{"formula": "KMnBi", "sg": "P4/nmm, No. 129", "xc": "r2SCAN+rVV10", "transverse speed of sound in a polycrystal [km/s]": 1.642, "elastic Debye temperature [K]": 173.7}
{"formula": "BC8 elemental silicon", "xc": "spline MEAM (force field)", "transverse speed of sound in a polycrystal [km/s]": 6.280, "elastic Debye temperature [K]": 810.0, "observed": "Debye temperature = 517 K (polycrystal, calorimetric, low-temperature heat capacity); Si (Fd-3m): transverse speed of sound = 5.84 km/s (approximate)"}
{"formula": "cubic indium mononitride", "xc": "PBE+SOC", "transverse speed of sound in a polycrystal [km/s]": 2.710, "elastic Debye temperature [K]": 354.7, "observed": "InN (P63mc): Debye temperature = 674 K (300 K)"}
{"formula": "Pb2ScTaO6", "sg": "Amm2", "xc": "DFT-r2SCAN", "transverse speed of sound in a polycrystal [km/s]": 2.462, "elastic Debye temperature [K]": 341.2}
{"formula": "In4P3As", "sg": "I-42m, No. 121", "xc": "DFT-r2SCAN", "transverse speed of sound in a polycrystal [km/s]": 2.594, "elastic Debye temperature [K]": 289.1}
{"formula": "GaAlPSb", "sg": "Pmm2, No. 25", "xc": "optB88-vdW", "transverse speed of sound in a polycrystal [km/s]": 3.018, "elastic Debye temperature [K]": 339.4}
{"formula": "GeSiS2Se2", "sg": "C2, No. 5", "xc": "DFT-PBEsol", "transverse speed of sound in a polycrystal [km/s]": 2.050, "elastic Debye temperature [K]": 232.4}
{"formula": "carbon (C)", "sg": "Ia-3, No. 206", "xc": "MACE-MPA-0 (machine-learned potential)", "transverse speed of sound in a polycrystal [km/s]": 12.00, "elastic Debye temperature [K]": 2202, "observed": "C (Fd-3m): Debye temperature = 2230 K (compiled low-temperature limit); C (diamond, Fd-3m): transverse speed of sound = 12.3 km/s (derived from measured elastic constants)"}
{"formula": "Al4P3Sb", "sg": "Amm2", "xc": "DFT-PBE", "transverse speed of sound in a polycrystal [km/s]": 3.742, "elastic Debye temperature [K]": 435.4}
{"formula": "Li2In2SeS3", "sg": "C2, No. 5", "xc": "DFT-PBEsol", "transverse speed of sound in a polycrystal [km/s]": 2.034, "elastic Debye temperature [K]": 237.8}
{"formula": "InAl2P2As", "sg": "P3m1, No. 156", "xc": "LAK", "transverse speed of sound in a polycrystal [km/s]": 3.565, "elastic Debye temperature [K]": 411.1}
{"formula": "Hf2TiNbN4", "sg": "Imma, No. 74", "case": "Imma chemical order, 62% hetero-pairs", "xc": "PET-MAD-S 1.6 (machine-learned potential)", "transverse speed of sound in a polycrystal [km/s]": 3.282, "elastic Debye temperature [K]": 491.5}
{"formula": "In3PAs2", "sg": "Imm2", "xc": "r2SCAN+D3(BJ)", "transverse speed of sound in a polycrystal [km/s]": 2.403, "elastic Debye temperature [K]": 265.5}
{"formula": "Y3AlN4", "sg": "Pm", "xc": "DFT-PBEsol", "transverse speed of sound in a polycrystal [km/s]": 2.942, "elastic Debye temperature [K]": 396.7}
{"formula": "FeRu", "sg": "Fd-3m, No. 227", "xc": "PET-OMat-S (machine-learned potential)", "remark": "not the ground state", "transverse speed of sound in a polycrystal [km/s]": 3.154, "elastic Debye temperature [K]": 442.5}
{"formula": "W3Re", "sg": "P2/m, No. 10", "xc": "DFT-PBEsol", "transverse speed of sound in a polycrystal [km/s]": 2.785, "elastic Debye temperature [K]": 372.3, "observed": "W0.75Re0.25 (alloy, A2 (bcc), Im-3m): Debye temperature = 351 K (calorimetric, low-temperature limit)"}
{"formula": "IrPdSi2", "sg": "Pmm2", "xc": "DFT-PBEsol", "transverse speed of sound in a polycrystal [km/s]": 2.815, "elastic Debye temperature [K]": 392.9}
{"formula": "Ga2Al2SbAs3", "sg": "P-4m2", "xc": "DFT-PBEsol", "transverse speed of sound in a polycrystal [km/s]": 2.841, "elastic Debye temperature [K]": 324.4}
{"formula": "GeSi13", "sg": "R3, No. 146", "xc": "DFT-PBEsol", "transverse speed of sound in a polycrystal [km/s]": 4.868, "elastic Debye temperature [K]": 589.3}
{"formula": "AgCuAl", "sg": "Imm2, No. 44", "xc": "DFT-PBEsol", "transverse speed of sound in a polycrystal [km/s]": 2.203, "elastic Debye temperature [K]": 305.7}
{"formula": "hafnium germanate (HfGeO4)", "sg": "Cmmm, No. 65", "xc": "DFT-PBE", "transverse speed of sound in a polycrystal [km/s]": 3.773, "elastic Debye temperature [K]": 558.0}
{"formula": "BaTiO2S", "sg": "Pm, No. 6", "xc": "DFT (LDA)", "transverse speed of sound in a polycrystal [km/s]": 2.720, "elastic Debye temperature [K]": 350.4}
{"formula": "SiSn", "sg": "R-3m, No. 166", "xc": "DFT-PBEsol", "transverse speed of sound in a polycrystal [km/s]": 2.110, "elastic Debye temperature [K]": 235.7}
{"formula": "CdZnO2", "sg": "R-3m, No. 166", "xc": "DFT-PBEsol", "transverse speed of sound in a polycrystal [km/s]": 2.560, "elastic Debye temperature [K]": 383.1}